Calculated properties

Crystal & Space group & System & Method & Remark & Result & observed \\
\hline
hexagonal titanium tin sulfide (TiSnS$_{4}$) & No. 187 & - & rVV10 & - & ΔH$_{f}$ -0.7 eV atom⁻¹ & - \\
trigonal Pb$_{2}$SbCl & No. 156 & - & PET-MAD-S 1.6 (machine-learned potential) & - & average volume per atom 37 A^3/atom & - \\
rhombohedral ordered Ge$_{0.25}$Si$_{0.75}$ & No. 160 & +2.4% uniaxial strain along [0001], other dimensions held & GGA-PBE & - & calculated band-gap energy 0.4 eV & - \\
InGaSe2 & P63mc & - & PET-MAD-S 1.6+D3(BJ) (machine-learned potential) & - & elastic modulus C$_{44}$ 8.88 GPa & - \\
monoclinic lead lanthanum zirconium oxide (PbLa$_{2}$ZrO$_{6}$) & No. 14 & - & GGA-PBE & doubtful: it includes the strain energy of another functional's geometry & ΔH$_{f}$ -2.9 eV atom⁻¹ & - \\
hexagonal tin antimonide (SnSb) & No. 191 & - & r²SCAN+rVV10 & - & mean density of states in a window of roughly ±0.2 eV centred on E$_{F}$ 0.485 states/eV per atom; mean Fermi speed 14.12 10⁵ m/s & - \\
tetragonal gold chloride (AuCl) & No. 139 & - & r²SCAN+rVV10 & - & calculated band-gap energy 0.0 eV & - \\
trigonal CdAs$_{2}$O$_{6}$ & No. 162 & +1.5% biaxial strain in the (0001) plane & DFT-LDA & - & average volume per atom 11 A^3/atom & unstrained CdAs2O6 (P-31m): volume = 10.91 Å³/atom (293 K, diffraction) \\